Calculated properties

| formula | space group | system | functional | remark | result | observed |
|---|---|---|---|---|---|---|
| HfTi3S8 | Cm | - | GFN1-xTB (tight binding) | doubtful: it relaxed to a cell whose proportions differ from the given one's by over 8%; without LO-TO splitting | highest zone-center phonon 438 cm⁻¹ | - |
| Ca1 Cu2 P2 | I4/mmm | - | GGA-PBEsol | - | volume 15.2 Å³ per atom | - |
| Al2 Fe1 La1 O6 | I-42m | - | GGA-PBEsol | not the ground state | electron effective mass 1.97 electron masses | - |
| Ge1 Mg1 O2 | Cmc2₁ | - | GGA-PBE | - | formation energy -1.72 eV per atom | - |
| Si7 Sn1 | Pm | -1% (001) biaxial strain | HSE06@PBE | - | theoretical smallest direct gap 0.793 eV | - |
| Au2 Bi1 S4 Sb1 | Cc | - | GGA-PBE | doubtful | electron effective mass 0.85 electron masses | - |
| W3MoTe8 | Pm | +3.38% shear strain between [001] and [100] | rev-vdW-DF2 | - | density of states within about 0.4 eV of the Fermi level 0.314 states/eV per atom | - |
| N2 V1 Zr1 | P-3m1 | - | SevenNet-l3i5 (machine-learned potential) | - | bulk modulus 304 GPa | - |
| B2 TiRu | Pm-3m | - | r²SCAN+SOC | - | density of states within about 0.2 eV of the Fermi level 0.239 states/eV per atom; mean Fermi velocity 6.662 10⁵ m/s; shear modulus (Hill average) 116.5 GPa; Young's modulus (Hill average) 298.7 GPa; elastic constant C11 448.6 GPa; elastic constant C12 118.9 GPa | - |
| Pt1 Rh2 Ru3 | P3m1 | - | DFT-LDA | - | volume 13.5 Å³ per atom | - |
| Ca1 O4 Sr1 | I422 | uniaxial [001] strain of -1.5% | CHGNet 0.3.0 (machine-learned potential) | without LO-TO splitting | highest zone-center phonon 803 cm⁻¹ | - |
| WS2 | P63/mmc | - | HSE | - | theoretical band gap 1.39 eV | band gap = 1.35 eV (2H) |
| Mo4 S5 Se3 | P3m1 | +1.2% (0001) biaxial strain | PET-OMat-S+D3(BJ) (machine-learned potential) | - | energy relative to the unstrained cell 3.858 meV/atom; mean in-plane stress, positive in tension 2.792 GPa | - |
| Br1 Cl3 Mg2 | P-6m2 | - | HSE06+D4 | - | theoretical smallest direct gap 4.201 eV | - |
| S1 Te3 Ti2 | - | 2D sheet, isotropic in-plane strain of +3% | PET-OMat-S (machine-learned potential) | - | energy relative to the unstrained cell 14.80 meV/atom; mean in-plane stress, positive in tension 1.966 N/m | - |
| As1 In3 P2 | P3m1 | - | MACE-MPA-0 (machine-learned potential) | - | elastic constant C44 22.00 GPa | - |
| Cu1 Li2 Mo1 Na1 Se4 | P-42m | - | rVV10 | not the ground state; doubtful: it includes the strain energy of another functional's geometry | formation energy -0.61 eV per atom | - |
| C1 N4 Si2 | Aea2 | +1% (001) biaxial strain | GGA-PBE | - | electron effective mass 1.08 electron masses | - |
| Cd1 Cu3 O4 | Pm | +2.4% (001) biaxial strain | GGA-PBEsol | - | volume 11.9 Å³ per atom | - |
| Mo2 S3 Te1 | Imm2 | uniaxial [100] strain of -1.6% | DFT-LDA | doubtful: the gap is so narrow that the bands may be inverted | electron effective mass 0.65 electron masses | - |
| Nb2 W1 | P-3m1 | +1% (0001) biaxial strain | r²SCAN | - | volume 17.2 Å³ per atom | - |
| NaMg14Nb | P-6m2 | - | GGA-PBEsol | - | density of states within about 0.4 eV of the Fermi level 0.545 states/eV per atom | - |
| Te2 W1 | - | 2D sheet | PET-OMAD-S (machine-learned potential) | - | mean in-plane Young's modulus of the sheet 89.77 N/m | - |
| Al3 As4 Ga2 Sb1 | R3m | - | GGA-PBEsol | - | theoretical band gap 0.22 eV | - |
| Cu1 Ta1 | R-3m | - | EAM (force field) | - | volume 14.3 Å³ per atom | - |
| C3 Mo1 Ta1 V1 | P3m1 | - | SevenNet-l3i5 (machine-learned potential) | - | bulk modulus 306 GPa | - |
| ferroelectric LiTaO₃ | - | initial symmetry: Cc (No. 9) | GGA-PBE | - | theoretical smallest direct gap 3.729 eV | smallest direct gap = 4.9 eV (298 K) |
| Ba1 La1 O6 Ru1 Sr1 | R3 | - | HSE06@PBE | - | theoretical band gap 2.29 eV | - |
| La1 Na1 O6 Ti2 | I-42m | -1.2% (001) biaxial strain | GGA-PBEsol | - | energy relative to the unstrained cell 3.606 meV/atom; mean in-plane stress, positive in tension -3.974 GPa | - |
| Ag5 As1 | R32 | -1.6% (0001) biaxial strain | GGA-PBEsol | - | density of states at the Fermi level 0.351 states/eV per atom; energy relative to the unstrained cell 4.216 meV/atom; mean in-plane stress, positive in tension -2.591 GPa | - |
| Fe1 Mn1 Ni2 | C2/m | uniaxial [100] strain of +2% | GGA-PBEsol | not the ground state | density of states within about 0.2 eV of the Fermi level 1.515 states/eV per atom; mean Fermi velocity 2.207 10⁵ m/s; spin polarisation near the Fermi level 5.69 %; largest spin moment on one atom 2.170 μB | - |
| LiOH | P4/nmm | +1% biaxial strain in the (001) plane | r²SCAN+D3(BJ) | - | strain normal to the (001) plane -0.821 % | - |